DFT results

formula	space group	theory	remark	result	experimental value
Dy$_2$O$_2$(SO$_4$)	C2/c	r2SCAN+rVV10	4f moments left out	magnetic moment 0.0 μB/atom	-
CaNiN	P4$_2$/mmc	r2SCAN meta-GGA	-	volume 15 Å³/atom	volume 14.98 Å³/atom (diffraction)
(211) Rb$_2$BaO$_2$ surface	Pbcn	r2SCAN meta-GGA	-	surface energy 0.3 J/m2	-
Sc4SnS2	R-3m	r2SCAN meta-GGA	-	bulk modulus 83 GPa	-
MoNi2Rh	Pmm2	r2SCAN meta-GGA	-	shear modulus 97 GPa; Young's modulus 260 GPa	-
InAlN$_2$	Pmc2$_1$	HSE06 hybrid DFT	-	computed least direct gap 2.54 eV; computed band gap with spin-orbit coupling 2.54 eV	Al0.5In0.5N (alloy, wurtzite, P63mc): optical gap 2.56 eV (film, sputtered on sapphire, degenerate n-type 10^20-10^21 cm-3, Burstein-Moss shifted)
MgZn$_4$O$_5$	P3m1	r2SCAN meta-GGA	-	lattice thermal conductivity in its best direction at 300 K by the Boltzmann equation in r2SCAN 35.90 W/(m K)	-
tetragonal Fe$_2$B	I4/mcm	phonons alone in PBEsol, with the spins held in order, at 300 K	-	phonon-limited mean free path of electrons at 300 K 6.5 nm; phonon-limited resistivity at 300 K 16.53 μΩ cm	resistivity 38 μΩ cm (293 K)
Li$_4$Ni$_3$Ti$_5$O$_{16}$	P2/m	r2SCAN+U	-	largest atomic moment 1.67 μB; magnetisation 0.00 T; lead of parallel spins over the best other order -1 meV per magnetic atom	-
Mg$_5$(PO$_4$)$_3$F	P6$_3$/m	r2SCAN meta-GGA	-	density 3.28 g/cm³; energy above competing phases 49 meV/atom; cohesive energy 5.44 eV/atom	-
(111) Ca$_2$Au$_3$Ga$_2$ surface	Cmcm	GGA-PBEsol	-	work function 3.4 eV	-
Dy$_3$CuSiS$_7$	P6$_3$	r2SCAN meta-GGA	4f moments left out	magnetic moment 0.0 μB/atom	-